crystal & space group & case & functional & remark & result & measured \\
\hline
CsRb$_{2}$MnO$_{4}$ & #121 & at 1 GPa & ωB97X & - & computed bandgap 8.97 eV & - \\
Pd3Co4Ni & Pm & - & MACE-MPA-0 (machine-learned potential) & - & B$_{0}$ 179 GPa & - \\
Sc$_{2}$TiZnN & #123 & - & PET-OMat-S (machine-learned potential) & - & B$_{0}$ 118 GPa & - \\
CH$_{6}$BF$_{4}$N$_{3}$ & #160 & at 6 GPa & HISS & - & computed bandgap 8.13 eV & CH6BF4N3 (R3m) at ambient pressure: optical gap = 6.42 eV (UV transmission cut-off edge) \\
AuAgSi$_{4}$P$_{4}$ & #13 & - & PET-OMat-S (machine-learned potential) & without LO-TO splitting & highest optical phonon frequency at Γ 479 cm⁻¹ & - \\
BaScAgTe$_{3}$ & #63 & - & PBEsol & doubtful: the gap is so narrow that the bands may be inverted & m$_{h}$* (harmonic average over directions) 0.241 mₑ & - \\
Ti$_{3}$MoCo$_{2}$Si$_{3}$ & #38 & +2% biaxial strain in the (001) plane & MACE-MPA-0 (machine-learned potential) & - & elastic strain energy 10.16 meV atom⁻¹; mean in-plane normal stress in the tension-positive convention 5.787 GPa & - \\
GeSi$_{3}$C$_{3}$Sn & #156 & - & GFN1-xTB (tight binding) & - & mean density of states in a window of roughly ±0.4 eV centred on E$_{F}$ 0.100 states/eV per atom & - \\